Benchmark for α-MoGe2

Volume
- calculated, SevenNet-0 (machine-learned potential): 16.13 Å³/atom
- calculated, r2SCAN+rVV10: 15.58 Å³/atom
- calculated, hybrid DFT (HSE06): 15.49 Å³/atom
- calculated, r2SCAN+D3(BJ): 15.48 Å³/atom
- calculated, PET-MAD-S 1.6 (machine-learned potential): 15.59 Å³/atom
- calculated, DFT-PBEsol: 15.47 Å³/atom
- calculated, DFT (r2SCAN): 15.71 Å³/atom
- calculated, PET-OMat-S (machine-learned potential): 16.14 Å³/atom
- calculated, MACE-MPA-0 (machine-learned potential): 16.15 Å³/atom
- calculated, vdW-DF-cx: 15.56 Å³/atom
- calculated, HSE12: 15.39 Å³/atom
- calculated, PET-OMAD-S (machine-learned potential): 15.44 Å³/atom
- calculated, DFT-PBE: 16 Å³/atom
- calculated, RPBE: 16.26 Å³/atom
- measured: 15.65 Å³/atom (diffraction)